Simulation summary

β-Si3N4(0001) with NH2 at 6.0 × 10¹⁴ cm⁻² and NH at 6.0 × 10¹⁴ cm⁻², reaction N-H* + B(OMe)3 → N-B(OMe)2* + MeOH (first ligand exchange), 1.50 nm² supercell by HSE06-D3(BJ)//r²SCAN+rVV10 → energy of the slab's lowest unoccupied state relative to the vacuum level after reaction and removal of any gas-phase product -0.72 eV
freestanding rutile-type TiO2 (P42/mnm) nanosheet with (110) faces and a thickness of 6 cation layers, 2×1 cell, bare, 1 Ce_Ti per 38 Å² cell, dopants in the outermost cation layer by one-shot HSE06 on r²SCAN+rVV10 orbitals and geometries (remark: not checked against measurements) → solution energy (taking up fluorite CeO2 and giving off rutile TiO2) 1.397 eV per Ce
amorphous 1:4:1 indium-gallium-zinc oxide, Ga atom (bonded to 4 O; 3.33 Å from the defect) at an O vacancy holding one H (charge -1; as H on metal; the missing O was bonded to 2 Ga; nearest metals Ga at 1.9 Å, Ga at 2.3 Å, Zn at 2.6 Å, Ga at 2.9 Å and Zn at 3.0 Å) by r2SCAN meta-GGA (remark: such values missed their lab check; a learned potential made the glass; metals trap two of the electrons, and in HSE06 such forms are almost never as stable as charge +1) → NQCC C_Q for Ga-71 12.3 MHz, ηQ 0.88
4H-SiC in P63mc, B on Si's site next to C on Si's site, 4H polytype, charge 0, C1 symmetry, local vibrational mode: the 5th highest of 5 found about its light atoms, mainly a stretch of C-C, in a phonon gap by r2SCAN meta-GGA (remark: its lab check passed, but had no case like this; further local modes may be missing) → harmonic vibrational frequency shift on substituting ¹³C for the defect's ¹²C -2.2 1/cm, harmonic isotope shift ν(¹³C) − ν(¹²C) for one C neighbor 1.69 Å from the defect's C -13.1 1/cm
amorphous 2:1:2 indium-gallium-zinc oxide, O atom (of a hydroxyl; neighbours In at 2.10 Å (which has 5 O), In at 2.20 Å (6 O); H at 1.008 Å; 1.01 Å from the defect) at interstitial H (charge +1; as a hydroxyl; nearest metals Zn at 2.5 Å, In at 2.6 Å, In at 2.7 Å, Zn at 2.9 Å and In at 3.1 Å) by LAK on r²SCAN geometries (remark: such values missed their lab check; a learned potential made the glass) → ¹⁷O quadrupole coupling constant (C_Q) 6.35 MHz, ηQ 0.42
Mg1 O1, B_Mg–Ti_Mg complex, charge -1, spin 1, about Cs symmetry, nucleus: Ti with 6 O at 2.08 to 2.28 Å and 1 B at 2.17 Å, part of the defect and with the most spin by HSE06 hybrid DFT (remark: transition-metal guests' couplings missed their lab check; much of the isotropic part may be the PAW potential's error; the orbital term is left out, and may be large) → isotropic hyperfine parameter a for ⁴⁷Ti 30.3 MHz
monoclinic ZrO2, point defect Mn_Zr, net spin moment: 4 μB for charge +1, 3 μB for charge 0 by DD-r²SCAN (remark: the spin is unsure; the host also self-traps holes; such values missed their lab check) → vertical photoionization energy for hole emission from charge state +1 2.30 eV
Ca1 In4 Ni1 in Cmcm, No. 63 by DFT (PBEsol) → cell parameter a 4.3713 angstrom, b lattice parameter 16.528 angstrom, unit cell dimension c 7.2557 angstrom [measured: a = 4.401, b = 16.549, c = 7.294 Å (diffraction, on the paper's own axes)]
monoclinic HfO2 in P21/c, No. 14, Sc_Hf–Li_i complex, most stable geometry for each charge state by DD-r²SCAN (remark: the supercell may bias an open shell's anisotropy; not checked against measurements) → lowest principal value of the elastic dipole tensor for q = +1, EF = E_VBM (positive = expansive) -3.8 eV, middle eigenvalue of the elastic dipole tensor, charge state +1, EF at the valence band maximum (positive for lattice expansion) 0.7 eV, P1 in the +1 charge state for EF = Ev (elastic dipole principal values ordered P1 ≥ P2 ≥ P3, positive for dilatation of the crystal) 9.1 eV
W dissolved interstitially in low-k organosilicate glass (SiCOH) with two CH3 groups for every three Si, charge: +1, configurational average over supercells by r2SCAN meta-GGA (remark: not checked against measurements; the glass is a bond-switching model; a saddle is unconfirmed; a lower path may be missing) → energy barrier to migrate 10 Å from the most stable site 3.23 eV
free-standing (-111) slab of monoclinic (P21/c) ZrO2 with 6 cation layers, Zr-site Ga doping at mid-thickness, 2 Ga and 1 vacant O site per 44 Å² of film, uncapped by r²SCAN+rVV10 (remark: not checked against measurements) → E_sol per Ga (β-Ga2O3 → monoclinic ZrO2) 1.330 eV per Ga, magnitude of the dopant-induced change in the vacuum potential step across the slab 0.10 eV
silicon dangling bond with two Si neighbors and one O neighbor, near the interface of a HfO2/SiO2 bilayer on Si(001), 0.6 Å into the Si from interface 1, the upper (001) face of Si against SiO2, total charge 0, reaction: Si• + H2 → Si-H + H by r2SCAN meta-GGA (remark: one path at one site in one model; the same calculation in HSE06 missed its lab check) → E(separated products) − E(separated reactants) 1.12 eV
AlN(10-10), with one OH on each top Al and one H on each top N, band of the N-H stretch of hydrogen-bonded NH bonded to three Al (one mode per cell) at the reacting site after the step O-H* + HfCl4 → O-HfCl3* + HCl, 0.9 nm² cell by DFT (PBEsol) (remark: the product may have lower forms) → harmonic vibrational frequency 3138 1/cm
SiGe (F-43m) with Be on 6.25% of the Ge sites (1.5×10²¹ cm⁻³), ordered alloy, periodic array of neutral dopants, at the undoped r2SCAN lattice, no spin-orbit coupling by LAK on r²SCAN geometries (remark: not checked against measurements) → energy of the VBM above the Fermi level for the undoped host at the same hole concentration, assuming rigid bands 0.660 eV, DOS at the Fermi level in the rigid-band approximation (undoped host, same hole density) 7.8e+21 per eV per cm³
reaction Cu(hfac)(vtms)* → Cu(vtms)* + hfac* on Al-terminated θ-CuAl2(001) precovered with 5.5 C2H5 per nm², 1.83 nm² cell, hfac: hexafluoroacetylacetonate, vtms: vinyltrimethylsilane, SiC5H12 by r²SCAN+rVV10//rev-vdW-DF2 (remark: the same calculation in rev-vdW-DF2 missed its lab check on clean surfaces' barriers; the surface itself rearranges; the layer rearranges into a higher form than its reference, and a lower one may exist; any barrier to entering the layer is left out; no saddle was found on the path) → highest energy on the proposed pathway, relative to the vapour-phase reactant -0.26 eV
bare Au(111) following oxygen adsorption, 1.1 × 10¹⁴ cm⁻² O added, removal of one surface atom as AuO(g), 0.87 nm² surface cell by r²SCAN+rVV10 (remark: not checked against measurements; an upper bound) → E_removal (easiest site found, any ligands from the surface) 5.02 eV
N_O-F complex near the a-Al2O3/a-InGaZnO4 interface, 2.5 Å from interface 1 on the amorphous InGaZnO4 side by r2SCAN meta-GGA (remark: one site in one model; a nearby site is lower; a lower state of another sort isn't counted; includes a wider rearrangement of the stack; not checked against measurements) → E_bind of F (isolated-atom reference, positive = stable against loss of the atom), same charge +2 with and without the atom 3.65 eV
polar orthorhombic (Pca21) Hf0.25Zr0.75O2 with Sc on 6.25% of the cation sites and compensating vacancies on 1.56% of the O sites, fully relaxed, one Zr23Hf7Sc2O63 SQS, uniform switching through the tetragonal P4_2/nmc structure by r²SCAN+rVV10 (remark: this method missed its lab check; real films switch at far lower fields) → Ec (intrinsic, max. path slope, forward) 9.9 MV/cm, backward intrinsic coercive field (maximum-slope estimate from the switching path) 9.1 MV/cm
c-BN, C_B–Mg_B complex, net charge +1, electron spin 1/2, roughly Cs local symmetry by HSE06 hybrid DFT → total spin population on the B atoms -0.01 electrons, total spin population on the C atoms 0.00 electrons, total spin population on the Mg atoms 0.03 electrons, total spin population on the N atoms 0.99 electrons
the gas-phase ligand exchange CuCl + GeH4 → CuH + GeH3Cl by PW6B95-D3(BJ)//ωB97X-D3(BJ) (remark: not checked against measurements) → enthalpy of reaction at 298 K 52.6 kJ mol⁻¹
RhSi in Pnma, Mo migration by the vacancy mechanism, on Rh's site, paired with a vacancy of Rh, axes b < a < c by optB86b-vdW on r²SCAN geometries (remark: the same calculation in r2SCAN missed its lab check; an upper bound) → activation energy for diffusion with a frozen-in vacancy concentration 2.40 eV
individual Au atom on the (0001) surface of Os by r²SCAN+rVV10 (remark: this method missed its lab check on barriers) → hopping barrier along the easiest diffusion direction 0.131 eV
wet-etch step in which aqueous HF and H3O⁺ together break the Ge-O bond of the SiGe oxide model Ge(OH)F2-OSiH3, associative reaction path, 1 M etchant as a preformed complex, 3 added explicit waters by r²SCAN-D4/SMD//B3LYP-D4 (remark: this method missed its lab check; the change with temperature is unreliable) → log10 of the per-bond transition state theory rate in s⁻¹ at 80 °C with 1 M preformed etchant complex 6.5
acid dissociation [Sn(H2PO4)(OH)3(H2O)2] ⇌ [Sn(HPO4)(OH)3(H2O)2]⁻ + H⁺ in water, ligand, in any protonation state: phosphate by PBE0-D3(BJ)/SMD//B3LYP-D4 with 12 explicit outer waters (remark: the same calculation in ωB97M-V/SMD missed its lab check; the method's mean absolute error on like measurements is 2.2 log units) → pKa (25 °C) 1.6
amorphous 1:3:2 indium-gallium-zinc oxide, O atom (bonded to 1 In and 2 Ga; 3.33 Å from the defect) at an O vacancy with one H 2.6 Å away (charge -1; as H on metal; the missing O was bonded to 1 Ga and 3 Zn; the metals nearest to the vacant site are Ga at 1.5 Å, Zn at 1.7 Å, Zn at 1.8 Å, Zn at 3.0 Å and Ga at 3.3 Å) by HSE06 on r²SCAN geometries (remark: such values missed their lab check; a learned potential made the glass; metals trap two of the electrons, and in HSE06 such forms are almost never as stable as charge +1) → ¹⁷O quadrupole coupling constant (C_Q) 4.64 MHz
BP (space group F-43m) doped with Si to 2.7×10²¹ cm⁻³ (6.25% substitution of B), periodic dopants in charge state q = 0, undoped lattice parameters from r2SCAN, w/o SOC by HSE06 on r²SCAN geometries (remark: not checked against measurements) → Fermi level position above the conduction band edge of the undoped host in the rigid-band approximation (RBA) at the same electron count 0.476 eV, density of states at EF with the host bands unperturbed and EF shifted to give the same electron concentration 9.5e+21 per eV per cm³
bare WC(0001), ending in W, ordered monolayer of the phosphonic acid C18H39O3P (R-PO(OH)2 → RPO3H* + ½ H2, R = octadecyl), 3.9 × 10¹⁴ molecules/cm², 2 per cell by r²SCAN+rVV10 on rev-vdW-DF2 geometries (remark: this kind of calculation missed its lab check; such changes were mostly too negative) → work function shift relative to the uncoated surface -2.97 eV
reaction TaI5(g) + (CH3)3CNH2(g) → TaN(s) + 1/4 CH3C(CH2)CH3(g) + CH2CCH2(g) + 5 HI(g) by r²SCAN+rVV10//rev-vdW-DF2 (remark: this method missed its lab check, putting depositions too far uphill) → electronic energy change of the reaction, ΔE 4.90 eV, ΔrG at 200 °C, pi = 1 bar for every gas 1.28 eV, ΔrG at 300 °C, pi = 1 bar for every gas 0.69 eV, ΔrG at 400 °C, pi = 1 bar for every gas 0.10 eV
diamond cubic Si in Fd-3m, Bi on Si's site next to a vacancy of Si, charge -1, spin 1, about C3v symmetry, nucleus: Si with 4 Si at 2.36 Å, 3.91 Å from the atom with the most spin, mean of 3 alike by DD-PBE0 on HSE06 geometries → net unpaired spin inside the atomic Voronoi polyhedron 0.022 electrons
Ni in Fm-3m, No. 225, densely packed, square-faceted A step on the (111) facet, no reconstruction, monolayer-high, from the (335) vicinal surface with 7.8 Å wide terraces by r²SCAN+rVV10 on rescaled PBEsol geometries (remark: such dipoles came out smaller than the few measured ones) → step-induced dipole moment μ per edge repeat (μ > 0 lowers the work function) 0.120 D
argutite (GeO2), F_O–Ga_Ge complex, charge 0, atom: F with 2 Ge at 1.98 to 2.03 Å, 1 Ga at 2.07 Å and 1 O at 2.46 Å, part of the defect by PBEsol ΔSCF on r²SCAN geometries (remark: such values missed their lab check, which had only other elements) → F 1s core-level binding energy shift relative to substitutional F on the O site in charge state +1 -0.51 eV
the aqueous equilibrium [Ge(C2H3O2)(C2H4O2)(OH)3] ⇌ [Ge(C2H3O2)2(OH)3]⁻ + H⁺, ligand, in any protonation state: acetate by ωB97M-V/SMD//B3LYP-D4 with 12 explicit outer waters (remark: this method missed its lab check; the method's mean absolute error on like measurements is 1.6 log units) → pKa (25 °C) 0.6, ΔG° of reaction at 25 °C 3.6 kJ mol⁻¹